Simulation summary

We ran PBE0@PBE on an atomically thin sheet of Bi$_{2}$Te$_{2}$Se and found that its electron affinity is 4.1 eV.
When GeSiCSn in Pmm2 is calculated with PET-OMat-S (machine-learned potential), the average volume per atom is 19 Å3/atom.
We ran rSCAN on FeRhPd$_{2}$ in Fm$\bar{3}$m, cubic and found that its electronic DOS in a window of about ±0.2 eV centered on the Fermi energy is 1.224 states/eV per atom, its ⟨v$_{F}$⟩ is 2.549 10⁵ m/s, its spin polarisation of the electronic states near the Fermi level is -25.74 % and its maximum local spin moment is 3.445 μ_B.
When wurtzite CdS in P6$_{3}$mc, hexagonal (+1% isotropic strain within the (0001) plane) is calculated with CHGNet 0.3.0+D3(BJ) (machine-learned potential) (remark: without LO-TO splitting), the highest-frequency Γ mode without LO–TO splitting is 259 cm^-1. When CdS (F-43m) is measured, the highest zone-centre phonon is 246 cm⁻¹ (film, 4.1 nm, 100 K, in situ resonant Raman).
When Ca$_{3}$Ag$_{3}$As$_{2}$P in P3, trigonal is calculated with PET-OMat-S+D3(BJ) (machine-learned potential), the E$_{f}$ is -0.8 eV/atom.
When Sr$_{2}$Ca$_{2}$Mn$_{9}$O$_{17}$ in C2, monoclinic is calculated with PBE+U, the maximum local spin moment is 4.440 μ_B.
When Cu$_{2}$GaAlS$_{4}$ in I$\bar{4}$, tetragonal (+1.5% isotropic strain within the (001) plane) is calculated with PET-OMAD-S+D3(BJ) (machine-learned potential), the average volume per atom is 18 Å3/atom.
When CdZnF$_{4}$ in Cmmm, orthorhombic (at 12 GPa) is calculated with PBEsol+D3, the average volume per atom is 12 Å3/atom.
When GeSSe in P3m1, trigonal is calculated with r2SCAN (remark: doubtful: the gap is so narrow that the bands may be inverted), the directional harmonic mean hole mass ⟨1/m$_{h}$*⟩⁻¹ is 0.534 m_e.
When TiVCu2 in Pmm2 is calculated with AM05+SOC (remark: doubtful: it includes the strain energy of another functional's geometry), the E$_{f}$ is 0.2 eV/atom.
We ran PET-MAD-S 1.6 (machine-learned potential) on NiZnGa$_{2}$ in P$\bar{3}$m1, trigonal (at 4 GPa) and found that its lowest zone-centre optic mode frequency (negative when imaginary) is 123.8 cm^-1.
When Sn4SiGe5 in Imm2 (+3% biaxial strain in the (001) plane) is calculated with r2SCAN, the average volume per atom is 28 Å3/atom.